{"formula": "AlCoMn2", "sg": "P4mm", "xc": "DFT-PBEsol", "remark": "doubtful", "net magnetization [μ_B/atom]": 0.53, "lab value": "AlCoMn2 (F-43m): saturation moment per atom = 0.4825 μB (polycrystal, spontaneous magnetisation from isotherms at 2 K up to 10 T)"}
{"formula": "Co4Ga3Ge", "sg": "P4/mmm", "xc": "DFT-HSE06", "net magnetization [μ_B/atom]": 0.42}
{"formula": "CrTiSe2", "sg": "P-31m", "xc": "DFT-PBEsol", "remark": "doubtful", "net magnetization [μ_B/atom]": 0.56}
{"formula": "D03 GaFe3", "case": "+6.75% [001]/[110] shear strain", "xc": "DFT (LDA)", "net magnetization [μ_B/atom]": 1.48}